Computed values

crystal & space group & method & average volume per atom [Å3/atom] & experiment \\
\hline
Ba$_{2}$BiI & #166 & DFT (r2SCAN) & 47.5 & - \\
Cs2LiInF6 & P-3m1 & DFT (r2SCAN) & 18.4 & - \\
Cs$_{4}$PtI$_{2}$ & #65 & DFT (PBE) & 66.9 & - \\
(C$_{6}$H$_{2}$O$_{2}$Cl$_{2}$)(Cl$_{2}$) & #2 & r2SCAN+D4 & 15.2 & - \\
Sc$_{3}$MnSi$_{6}$ & #63 & DFT (PBE) & 16.2 & - \\
CaNi$_{3}$Mn$_{4}$O$_{8}$ & #166 & DFT (r2SCAN) & 10.4 & - \\
CeMgW$_{2}$B$_{8}$ & #38 & DFT (r2SCAN) & 10.5 & - \\
Nb$_{3}$Br$_{7}$ & #139 & r2SCAN+D4 & 28.9 & - \\
Hg2GeSe4 & I-4 & r2SCAN+rVV10 & 26.4 & volume 25.93 Å³/atom (diffraction) \\
Li2HfF6 & P-31m & r2SCAN+rVV10 & 10.7 & volume 11.06 Å³/atom (293 K, diffraction) \\
NaCrH$_{4}$ & #14 & DFT (r2SCAN) & 9.6 & - \\
CuSn & #187 & r2SCAN+rVV10 & 19.9 & CuSn (P63/mmc): volume 19.33 Å³/atom (diffraction) \\
cesium silver indium chloride double perovskite & #225 & DFT (r2SCAN) & 29.1 & volume 28.68 Å³/atom (213 K, diffraction) \\
USbSe & P4/nmm & r2SCAN+rVV10 & 25.9 & volume 25.20 Å³/atom (diffraction) \\
La$_{2}$Fe$_{2}$Co$_{12}$Pt$_{3}$ & #160 & DFT (r2SCAN) & 14.0 & - \\
Mg2BeSe3 & Imm2 & DFT (r2SCAN) & 23.0 & - \\